{"formula": "Al2InAs3", "sg": "P1", "case": "Ga_In defect (site 2 of 2), 1 in 4", "xc": "r2SCAN", "a [Å]": 4.088, "b lattice parameter [Å]": 7.082, "c lattice constant [Å]": 10.81, "average distance from the dopant site to its 4 nearest neighbors [Å]": 2.465, "relative change in mean atomic volume [%]": -1.851}
{"formula": "La2Sr", "sg": "I4/mmm", "xc": "r2SCAN", "a [Å]": 3.851, "c lattice constant [Å]": 17.21, "mass density [g cm⁻³]": 4.756, "mean distance to the closest neighbouring atom [Å]": 3.713, "separation of the closest pair of atoms [Å]": 3.644}
{"formula": "L12 Pt3V", "case": "Ti_V defect, 1 in 8", "xc": "PBEsol", "a [Å]": 3.874, "average distance from the dopant site to its 12 nearest neighbors [Å]": 2.744, "relative change in mean atomic volume [%]": 0.322}
{"formula": "fcc silver", "case": "Nb_Ag defect, 1 in 27", "xc": "r2SCAN", "a [Å]": 4.109, "average distance from the dopant site to its 12 nearest neighbors [Å]": 2.901, "relative change in mean atomic volume [%]": 0.468}
{"formula": "Mg2TiPd9", "sg": "P4/mmm", "case": "Sc substituting for Ti, 1 in 4", "xc": "r2SCAN", "a [Å]": 3.925, "c lattice constant [Å]": 11.79, "average distance from the dopant site to its 12 nearest neighbors [Å]": 2.786, "relative change in mean atomic volume [%]": 0.524}
{"formula": "ScKS2", "sg": "R-3m", "case": "N_S defect, 12.5% N", "xc": "r2SCAN", "a [Å]": 3.747, "c lattice constant [Å]": 21.89, "average distance from the dopant site to its 3 nearest neighbors [Å]": 2.086, "relative change in mean atomic volume [%]": -3.536}
{"formula": "Ti5HfN5", "sg": "C2/m", "xc": "r2SCAN", "a [Å]": 9.590, "b lattice parameter [Å]": 4.315, "c lattice constant [Å]": 6.042, "lattice angle β of the conventional cell [°]": 108.6}
{"formula": "AuTi4SbN2", "sg": "P-6m2", "case": "Sn_Sb defect, 1 in 4", "xc": "r2SCAN", "a [Å]": 3.114, "c lattice constant [Å]": 13.24, "average distance from the dopant site to its 12 nearest neighbors [Å]": 3.000, "relative change in mean atomic volume [%]": -0.151}
{"formula": "titanium aluminum carbide 312 (Ti3AlC2)", "sg": "P6_3/mmc", "case": "Mg_Ti defect (6-fold site), 1 in 24", "xc": "r2SCAN", "a [Å]": 3.075, "c lattice constant [Å]": 18.70, "average distance from the dopant site to its 6 nearest neighbors [Å]": 2.265, "relative change in mean atomic volume [%]": 0.730}
{"formula": "CuNi3", "sg": "I4/mmm", "xc": "r2SCAN", "a [Å]": 3.497, "c lattice constant [Å]": 13.99}
{"formula": "HfCuNS", "sg": "R-3m", "case": "P_S defect, 1 in 8", "xc": "r2SCAN", "a [Å]": 3.631, "c lattice constant [Å]": 29.54, "average distance from the dopant site to its 4 nearest neighbors [Å]": 2.258, "relative change in mean atomic volume [%]": 0.329}
{"formula": "AuZn5", "sg": "P21/m", "xc": "r2SCAN", "a [Å]": 3.917, "b lattice parameter [Å]": 7.999, "c lattice constant [Å]": 5.734, "mass density [g cm⁻³]": 9.742, "mean distance to the closest neighbouring atom [Å]": 2.628, "lattice angle β of the conventional cell [°]": 96.19}
{"formula": "RuNb3", "sg": "Fm-3m", "case": "Ti_Nb defect (next to 8 Nb), 1 in 24", "xc": "r2SCAN", "a [Å]": 6.425, "average distance from the dopant site to its 8 nearest neighbors [Å]": 2.792, "relative change in mean atomic volume [%]": -0.289}
{"formula": "dehydroxylated pyrophyllite (Al2Si4O11)", "experiment": "a = 5.191 Å (powder X-ray diffraction, on the paper's own axes)", "xc": "HSE06+D3", "a [Å]": 5.188, "b lattice parameter [Å]": 5.190, "c lattice constant [Å]": 9.568, "mass density [g cm⁻³]": 2.558, "mean distance to the closest neighbouring atom [Å]": 1.626, "avg. interlayer spacing [Å]": 9.399}
{"formula": "Zr5Sc3N8", "sg": "R-3m", "xc": "r2SCAN", "a [Å]": 6.435, "c lattice constant [Å]": 15.78}
{"formula": "Ag2PdCa3", "sg": "P4/mmm", "case": "Ni_Pd defect, 1 in 4", "xc": "r2SCAN", "a [Å]": 3.617, "c lattice constant [Å]": 10.84, "average distance from the dopant site to its 8 nearest neighbors [Å]": 3.039, "relative change in mean atomic volume [%]": -0.609}
{"formula": "Sc3Zr3MnAs2", "sg": "P31m", "case": "Ta substituting for Zr, 1 in 9", "xc": "r2SCAN", "a [Å]": 7.379, "c lattice constant [Å]": 3.782, "average distance from the dopant site to its 12 nearest neighbors [Å]": 2.968, "relative change in mean atomic volume [%]": -0.449}
{"formula": "Sn3Ca9O2", "sg": "P-3m1", "xc": "r2SCAN", "a [Å]": 6.902, "c lattice constant [Å]": 8.456}
{"formula": "zirconium trisulfide (ZrS3)", "sg": "P2_1/m", "case": "Te_Zr defect, 1 in 8", "xc": "r2SCAN+D3(BJ)", "a [Å]": 5.159, "b lattice parameter [Å]": 3.680, "c lattice constant [Å]": 9.026, "average distance from the dopant site to its 8 nearest neighbors [Å]": 2.781, "relative change in mean atomic volume [%]": 2.202}
{"formula": "fluorite calcium fluoride", "case": "Nb_Ca defect, 7.69% Nb", "xc": "r2SCAN", "a [Å]": 5.426, "average distance from the dopant site to its 8 nearest neighbors [Å]": 2.319, "relative change in mean atomic volume [%]": -0.701}
{"formula": "Au5Sn", "sg": "R32", "case": "Ca substituting for Au (next to 10 Au and 2 Sn), 1 in 20", "xc": "PBEsol", "a [Å]": 5.145, "c lattice constant [Å]": 14.35, "average distance from the dopant site to its 12 nearest neighbors [Å]": 3.006, "relative change in mean atomic volume [%]": 2.013}
{"formula": "titanite-type CaGe2O5", "sg": "C2/c", "case": "Mg_Ge defect (4-fold site), 25% Mg", "xc": "r2SCAN", "a [Å]": 6.740, "b lattice parameter [Å]": 8.945, "c lattice constant [Å]": 7.180, "average distance from the dopant site to its 4 nearest neighbors [Å]": 1.904, "relative change in mean atomic volume [%]": 5.806}
{"formula": "K2MoO3S", "sg": "P-1", "case": "Se substituting for S, 1 in 4", "xc": "HSE06", "a [Å]": 6.229, "b lattice parameter [Å]": 7.227, "c lattice constant [Å]": 7.834, "average distance from the dopant site to its nearest neighbor [Å]": 2.370, "relative change in mean atomic volume [%]": 1.352}
{"formula": "Sn2Hf6Ge", "sg": "P-62m", "xc": "r2SCAN", "a [Å]": 7.591, "c lattice constant [Å]": 3.810, "mass density [g cm⁻³]": 12.06, "mean distance to the closest neighbouring atom [Å]": 2.834, "separation of the closest pair of atoms [Å]": 2.676}